Computed values

When Ba2ZrTiO6 (P4/mmm) (at 16 GPa) is calculated with DFT (PBE), the calculated band gap E_g is 2.52 eV. Experimentally, Ba2ZrTiO6 (alloy, Pm-3m) at ambient pressure has a band gap of 3.3 eV (diffuse reflectance).
When TlSbO2 (P4mm, #99) (-2.25% biaxial strain in the (001) plane, other dimensions held) is calculated with PBEsol+D3(BJ), the calculated band gap E_g is 0.25 eV.